{"compound": "triclinic W2CuLaO8", "space_group": "P-1, no. 2", "method": "HSE06", "calculated widest gap in the density of states around E_F [eV]": 2.901, "calculated E_LUMO − E_HOMO [eV]": 2.901}
{"compound": "trigonal Pt2HfO6", "space_group": "P-31m, no. 162", "system": "neutral O vacancy, 27 atoms per supercell", "method": "PBEsol", "calculated widest gap in the density of states around E_F [eV]": 0.943, "calculated E_LUMO − E_HOMO [eV]": 0.943}
{"compound": "rhombohedral Zn4Cd3O7", "space_group": "R3m, no. 160", "system": "neutral Cd vacancy (site 2 of 3), 42 atoms per supercell", "method": "HSE06", "calculated widest gap in the density of states around E_F [eV]": 0.308, "calculated E_LUMO − E_HOMO [eV]": 0.000, "maximum local spin moment [Bohr magnetons]": 0.651}
{"compound": "orthorhombic AgCNS", "space_group": "Pnnm, no. 58", "system": "Se substitutional on S, dopant: Se, 25%", "method": "HSE06", "calculated widest gap in the density of states around E_F [eV]": 3.213, "calculated E_LUMO − E_HOMO [eV]": 3.213, "expt.": "AgCNS (C2/c): band gap = 3.4 eV (powder, nanostructure, diffuse reflectance)"}
{"compound": "orthorhombic TaTlFr2O4", "space_group": "Imm2, no. 44", "system": "S substitutional on O (5-fold site), dopant: S, 25%", "method": "r²SCAN", "calculated widest gap in the density of states around E_F [eV]": 3.501, "calculated E_LUMO − E_HOMO [eV]": 3.501}
{"compound": "tetragonal GeSe2", "space_group": "I-42d, no. 122", "system": "Ti substitutional on Ge, 1-in-16 replacement", "method": "r²SCAN", "calculated widest gap in the density of states around E_F [eV]": 1.354, "calculated E_LUMO − E_HOMO [eV]": 1.354, "expt.": "undoped GeSe2 (amorphous): optical gap = 2.1 eV (298 K)"}
{"compound": "rhombohedral MgCN2", "space_group": "R-3m, no. 166", "method": "HSE06+SOC", "calculated widest gap in the density of states around E_F [eV]": 5.155, "calculated E_LUMO − E_HOMO [eV]": 5.155}
{"compound": "orthorhombic BaCO3", "space_group": "Imm2, no. 44", "system": "S substitutional on O (4-fold site), 1-in-18 replacement", "method": "MN12-SX", "calculated widest gap in the density of states around E_F [eV]": 4.604, "calculated E_LUMO − E_HOMO [eV]": 4.604}
{"compound": "GaAlPSb", "space_group": "P-4m2", "system": "neutral Al-on-Ga antisite, 32-atom cell", "method": "HSE06", "calculated widest gap in the density of states around E_F [eV]": 1.089, "calculated E_LUMO − E_HOMO [eV]": 1.089}
{"compound": "Sn2Pt2SSe7", "space_group": "P1", "system": "neutral S-on-Sn antisite, 36-atom cell", "method": "TASK", "calculated widest gap in the density of states around E_F [eV]": 0.920, "calculated E_LUMO − E_HOMO [eV]": 0.920}
{"compound": "monoclinic Na2GeS3", "space_group": "P2_1/c, no. 14", "system": "Ga substitutional on Ge, dopant: Ga, 12.5%", "method": "HSE06", "calculated widest gap in the density of states around E_F [eV]": 3.065, "calculated E_LUMO − E_HOMO [eV]": 0.509, "total magnetic moment per cell [Bohr magnetons]": 1, "maximum local spin moment [Bohr magnetons]": 0.477}
{"compound": "monoclinic ordered MgBr0.5I1.5", "space_group": "Pm, no. 6", "method": "HSE06+D3(BJ)", "calculated widest gap in the density of states around E_F [eV]": 4.511, "calculated E_LUMO − E_HOMO [eV]": 4.511}
{"compound": "rhombohedral Cr2VScO6", "space_group": "R3, no. 146", "system": "neutral Sc-on-Cr antisite defect (site 2 of 2), 40 atoms per supercell", "method": "HSE06", "calculated widest gap in the density of states around E_F [eV]": 2.863, "calculated E_LUMO − E_HOMO [eV]": 2.863, "total magnetic moment per cell [Bohr magnetons]": 13, "maximum local spin moment [Bohr magnetons]": 2.588}
{"compound": "BaCuSi2P3", "space_group": "P21/m", "system": "Sr substituting for Ba, 1 in 6", "method": "PBEsol", "calculated widest gap in the density of states around E_F [eV]": 0.253, "calculated E_LUMO − E_HOMO [eV]": 0.253}
{"compound": "tetragonal HfSiC2", "space_group": "P-4m2, no. 115", "system": "Ga substitutional on Si, 1-in-8 replacement", "method": "vdW-DF3-opt1", "calculated widest gap in the density of states around E_F [eV]": 0.239, "calculated E_LUMO − E_HOMO [eV]": 0.000}
{"compound": "cubic ordered Mg0.25Zn0.75Se", "space_group": "P-43m, no. 215", "system": "P substitutional on Se, 1-in-16 replacement", "method": "PBEsol", "calculated widest gap in the density of states around E_F [eV]": 1.367, "calculated E_LUMO − E_HOMO [eV]": 0.000}
{"compound": "gamma-Ni2SiO4", "system": "Zr substitutional on Ni, 1-in-16 replacement", "method": "r²SCAN+rVV10", "calculated widest gap in the density of states around E_F [eV]": 2.058, "calculated E_LUMO − E_HOMO [eV]": 0.000}
{"compound": "PtN2O2", "space_group": "R-3m", "system": "Au substituting for Pt, 1 in 7", "method": "r²SCAN+rVV10", "calculated widest gap in the density of states around E_F [eV]": 0.666, "calculated E_LUMO − E_HOMO [eV]": 0.000}
{"compound": "tetragonal Bi3O4Br", "space_group": "P4/mmm, no. 123", "system": "Ge substitutional on Bi (8-fold site), 1-in-12 replacement", "method": "PBEsol", "calculated widest gap in the density of states around E_F [eV]": 0.908, "calculated E_LUMO − E_HOMO [eV]": 0.000}
{"compound": "Bi2SiO5", "space_group": "Cmc21", "system": "Se substituting for O (1-fold site), 1 in 20", "method": "DD-RSH-CAM", "calculated widest gap in the density of states around E_F [eV]": 4.160, "calculated E_LUMO − E_HOMO [eV]": 4.160}
{"compound": "monoclinic Ba6SSe5", "space_group": "C2/m, no. 12", "system": "I substitutional on Se (site 2 of 3), 1-in-15 replacement", "method": "HSE06", "calculated widest gap in the density of states around E_F [eV]": 2.801, "calculated E_LUMO − E_HOMO [eV]": 0.000}
{"compound": "tetragonal Sn2HfGeO8", "space_group": "P-4m2, no. 115", "method": "DD-r²SCANH", "calculated widest gap in the density of states around E_F [eV]": 4.543, "calculated E_LUMO − E_HOMO [eV]": 4.543}
{"compound": "InAlAsSb", "space_group": "P3m1", "system": "neutral As-on-In antisite, 36-atom cell", "method": "HSE06", "calculated widest gap in the density of states around E_F [eV]": 0.507, "calculated E_LUMO − E_HOMO [eV]": 0.507}
{"compound": "trigonal Al3In3P4As2", "space_group": "P3m1, no. 156", "system": "S substitutional on P (site 4 of 4), 1-in-12 replacement", "method": "HSE06", "calculated widest gap in the density of states around E_F [eV]": 1.101, "calculated E_LUMO − E_HOMO [eV]": 0.000}
{"compound": "rhombohedral Al3Ga2PAs4", "space_group": "R3m, no. 160", "system": "neutral As vacancy (site 4 of 4), 70 atoms per supercell", "method": "CAM-B3LYP", "remark": "doubtful", "calculated widest gap in the density of states around E_F [eV]": 2.983}
{"compound": "monoclinic VHf3O8", "space_group": "C2/m, no. 12", "method": "HSE06", "remark": "doubtful", "calculated widest gap in the density of states around E_F [eV]": 2.758}
{"compound": "monoclinic V2Ta2SrO11", "space_group": "Cm, no. 8", "method": "r²SCAN50", "calculated widest gap in the density of states around E_F [eV]": 7.591, "calculated E_LUMO − E_HOMO [eV]": 7.591}
{"compound": "zircon-type VLuO4", "method": "HSE06", "calculated widest gap in the density of states around E_F [eV]": 4.480, "calculated E_LUMO − E_HOMO [eV]": 4.480, "expt.": "band gap = 3.76 eV (optical absorption)"}
{"compound": "hexagonal ordered W0.75Mo0.25Se2", "space_group": "P-6m2, no. 187", "method": "r²SCAN+D3(BJ)", "calculated widest gap in the density of states around E_F [eV]": 1.058, "calculated E_LUMO − E_HOMO [eV]": 1.058}
{"compound": "CsBF4", "space_group": "Pnma", "method": "B3PW91", "calculated widest gap in the density of states around E_F [eV]": 10.49, "calculated E_LUMO − E_HOMO [eV]": 10.49}
{"compound": "monoclinic H2MnAsO5", "space_group": "C2/c, no. 15", "system": "neutral Mn vacancy, 36 atoms per supercell", "method": "vdW-DF2", "remark": "not the ground state", "calculated widest gap in the density of states around E_F [eV]": 0.754, "calculated E_LUMO − E_HOMO [eV]": 0.754}
{"compound": "orthorhombic FeSi2", "system": "Mn substitutional on Fe (site 1 of 2), 1-in-8 replacement", "method": "RS-DDH", "remark": "doubtful", "calculated widest gap in the density of states around E_F [eV]": 0.695, "expt.": "undoped FeSi2 (β, Cmce): band gap = 0.89 eV (direct, optical absorption)"}